compound & symmetry & system & experiment & theory & result \\
\hline
W3MoO12 & I4mm & -1.2% uniaxial strain along [100] & - & GW (G0W0@r2SCAN) & theoretical smallest direct gap 1.129 eV; median energy of the optical transitions 5.534 eV \\
tetragonal AgBGeS$_4$ & I$\bar{4}$ & - & - & hybrid DFT (HSE06) & theoretical smallest direct gap 3.319 eV \\
trigonal InAl$_5$As$_3$Bi$_3$ & P3m1 & in the InAl$_5$As$_3$Sb$_3$ lattice & - & SOGGA11-X & theoretical smallest direct gap 1.895 eV \\
monoclinic Mg$_3$BeZn$_2$S$_6$ & Cm & - & - & GW (G0W0@r2SCAN) & theoretical smallest direct gap 4.821 eV \\
monoclinic RbAg$_2$AuSe$_2$ & C2/m & - & - & evGW0@r2SCAN & theoretical smallest direct gap 3.057 eV \\
orthorhombic CO & Pnma & 0.5 GPa & - & r2SCAN+D3(BJ) & theoretical smallest direct gap 5.803 eV \\
monoclinic MgBeZn$_4$S$_6$ & Cm & -1% strain applied along the [100] axis & - & hybrid DFT (HSE06) & theoretical smallest direct gap 3.841 eV; hole mass (harmonic mean over directions) 0.622 m_e; energy relative to the unstrained cell 0.609 meV/atom; uniaxial stress, positive in tension -0.919 GPa \\
C16H24B2P2 & P-1 & at 1 GPa & - & HISS & theoretical smallest direct gap 5.314 eV; hole mass (harmonic mean over directions) 1.879 m_e \\
XeC2O4F2 & C2/m & - & - & HSE06+D3(BJ) & theoretical smallest direct gap 4.924 eV \\
orthorhombic Ga$_5$Al$_2$N$_7$ & Imm2 & ordering with Imm2 symmetry, 48% of pairs unlike & - & DFT-PBEsol & theoretical smallest direct gap 2.285 eV \\
GeP4S7 & P-3m1 & - & - & hybrid DFT (HSE06) & theoretical smallest direct gap 0.526 eV; hole mass (harmonic mean over directions) 0.442 m_e \\
monoclinic Nb$_2$Se$_9$ & C2/c & - & - & HSE06+D3 & theoretical smallest direct gap 1.648 eV \\
monoclinic NaNCO & Cm & in the AgNCO lattice & - & rVV10 & theoretical smallest direct gap 3.887 eV \\
tetragonal MgHgSe$_2$ & P$\bar{4}$m2 & - & - & r2SCAN50 & theoretical smallest direct gap 3.686 eV \\
CBr3F & Pnma & - & - & vdW-DF-cx & theoretical smallest direct gap 3.274 eV \\
tetragonal MgZn$_2$WN$_4$ & I$\bar{4}$2m & - & - & hybrid DFT (HSE06) & theoretical smallest direct gap 3.564 eV \\
orthorhombic BiSbO$_2$Se & Cmmm & biaxially strained by -2.25% in the (001) plane, cell otherwise fixed & - & hybrid DFT (HSE06) & theoretical smallest direct gap 1.640 eV \\
C4H5N3O2 & P1 & +1% uniaxial strain along [010] & - & DFT (r2SCAN) & theoretical smallest direct gap 2.535 eV \\
orthorhombic SrZrO$_3$ & Cmcm & 7.5 GPa & - & revM11 & theoretical smallest direct gap 11.02 eV \\
PbMg2Se2Te & Immm & +0.75% uniaxial strain along [001] & - & DFT (r2SCAN) & theoretical smallest direct gap 1.641 eV \\
hexagonal Li$_2$Ba$_2$SbBi & P$\bar{6}$m2 & - & - & r2SCAN+D3(BJ) & theoretical smallest direct gap 1.117 eV \\
β-BiI & - & - & band gap 0.09 eV (ARPES) & hybrid DFT (HSE06) & theoretical smallest direct gap 1.192 eV \\
Hg3Zn3S4Se2 & P3m1 & +1.5% uniaxial strain along [11-20], other dimensions held & - & hybrid DFT (HSE06) & theoretical smallest direct gap 0.677 eV; energy relative to the unstrained cell 1.306 meV/atom; uniaxial stress, positive in tension 1.299 GPa \\
hexagonal CsPbCO$_3$H & P$\bar{6}$m2 & 4.5 GPa & - & HSE06@PBE & theoretical smallest direct gap 1.613 eV \\
trigonal SrCu$_2$GeS$_4$ & P3$_2$21 & - & - & hybrid DFT (HSE06) & theoretical smallest direct gap 2.611 eV \\
orthorhombic PbSiO$_3$ & Pmmn & in the PbCO$_3$ lattice & - & hybrid DFT (HSE06) & theoretical smallest direct gap 4.782 eV; hole mass (harmonic mean over directions) 0.997 m_e; median energy of the optical transitions 8.694 eV \\
Wadsley–Roth Nb$_{12}$WO$_{33}$ & - & ε$_{biax}$ = -1% in the (100) plane & - & DFT (r2SCAN) & theoretical smallest direct gap 2.694 eV \\
monoclinic Cd$_4$GeSiO$_8$ & P2/m & - & - & GW (G0W0@r2SCAN) & theoretical smallest direct gap 2.211 eV \\
ZnSe & I4/m & - & ZnSe (F-43m): band gap 2.58 eV (298 K) & DD-RSH-CAM & theoretical smallest direct gap 3.003 eV \\
monoclinic Cd$_6$S$_2$Se$_3$Te & Cm & ε$_{biax}$ = +1.6% in the (001) plane & - & r2SCAN+rVV10 & theoretical smallest direct gap 0.786 eV \\
BiTlF6 & Fm-3m & +2.4% uniaxial strain along [001] & - & hybrid DFT (HSE06) & theoretical smallest direct gap 4.296 eV; hole mass (harmonic mean over directions) 0.691 m_e; energy relative to the unstrained cell 5.937 meV/atom; uniaxial stress, positive in tension 3.863 GPa \\
trigonal PbV$_2$O$_6$ & P$\bar{3}$1m & - & PbV2O6 (Pnma): band gap 2.6 eV & r2SCAN0 & theoretical smallest direct gap 2.745 eV \\